Calculated properties

| Compound | Space group | System | Theory | Calculated VBM–CBM gap [eV] | observed |
|---|---|---|---|---|---|
| hexagonal PtPd5 | P-6m2 | constrained to the PtAg5 lattice | LDA (VWN) | 0.0 | - |
| rhombohedral Cs2RbRhF6 | R-3 | [11-20]–[0001] shear strain: +2.25% | DD-r²SCANH | 8.0 | - |
| K2NiF4-type rubidium tetrafluorozincate | I4/mmm | - | WC | 4.4 | - |
| Sr4Au2AsP | P2/m | - | DFT-HSE06 | 0.8 | - |
| rhombohedral MgCdHg3S5 | R3m | - | BLYP | 0.2 | - |
| monoclinic AuGeAs2 | C2/m | -0.75% isotropic strain within the (010) plane | optB88-vdW | 0.0 | - |
| rhombohedral lanthanum yttriate (LaYO3) | R-3 | - | DFT-PBEsol | 3.9 | - |
| α-copper(I) gallium oxide | - | ε_[0001] = -0.8%, uniaxial | mTASK | 1.8 | unstrained CuGaO2 (R-3m): band gap = 2.55 eV (powder, optical absorption) |
| tetragonal KMnTe2 | I-4m2 | - | DFT (LDA) | 0.0 | - |
| hexagonal strontium nitride chloride (Sr2NCl) | P63/mmc | constrained to the Ca2NCl lattice | DD-RSH-CAM | 3.2 | - |
| tetragonal RbHI2 | I4/mcm | - | DD-r²SCANH | 6.1 | - |
| Tl2Sn2S3 | C2/m | - | DFT-PBEsol | 0.0 | - |
| tetragonal RuTiAl | I4mm | - | DFT-HSE06 | 0.0 | - |
| orthorhombic Al4NAs3 | Amm2 | +0.5% isotropic strain within the (001) plane | mBEEF | 0.0 | - |
| rhombohedral Ga4AlPAs4 | R3m | - | DFT-HSE06 | 1.6 | - |
| rhombohedral PtAu | R-3m | - | HSE03 | 0.0 | Au0.5Pt0.5 (alloy): band gap = 0 eV (metallic, no gap) |
| monoclinic TiSn3Se8 | P2/m | ε_[100] = +2.4%, uniaxial | HSE06+D3(BJ) | 0.0 | - |
| cubic LaAg | Pm-3m | constrained to the LaIn lattice | BEEF-vdW | 0.0 | unstrained LaAg (Pm-3m): band gap = 0 eV (a metal, no gap) |
| stannite CZGeSe | - | - | HSE03 | 0.7 | Cu2ZnGeSe4 (I-4): band gap = 1.38 eV (powder, diffuse reflectance) |
| MgHgO2 | R-3m | at 8 GPa | MS0 | 2.1 | - |
| MgCd2HgSeTe3 | Cm | - | GW (G0W0 from r²SCAN) | 1.4 | - |
| zinc monoselenide (ZnSe) | - | - | DD-r²SCANH | 2.7 | band gap = 2.6 eV (0 K) |
| trigonal CaAl2Ge2O8 | P-3 | constrained to the SrAl2Ge2O8 lattice | DFT-PBEsol | 3.5 | - |
| orthorhombic ordered Mn2Ga0.5Al0.5 | Cmmm | under biaxial strain of -3.6% in the (001) plane, other dimensions fixed | DFT-HSE06 | 0.0 | - |